Simulation summary

PET-OMat-S (machine-learned potential) gives Eu2Zn2GeSn in P-6m2 a volume of 24.9 Å³/atom.

PET-OMat-S (machine-learned potential) predicts that AlB4NP4 in #160 (at 20 GPa) has a volume of 10.5 Å³/atom.

PBEsol predicts that TiVGe2 in #25 (-3% biaxial strain parallel to (100)) has a volume of 14.7 Å³/atom.

r2SCAN gives W2MoCo3 in Pmm2 a volume of 13.0 Å³/atom.

r2SCAN gives Mo4Ru6CoNi in #8 (uniaxial [001] strain of +0.75%) a volume of 13.8 Å³/atom.

Experiment gives LuNiSb (F-43m) a volume of 20.04 Å³/atom (diffraction). PET-OMat-S (machine-learned potential) predicts that MgAgAs-type LuNiSb has a volume of 20.4 Å³/atom.

MACE-MPA-0 (machine-learned potential) gives HfMnCrO6 in #149 a volume of 10.8 Å³/atom.

PBEsol predicts that CsGeBi in #186 has a volume of 37.4 Å³/atom.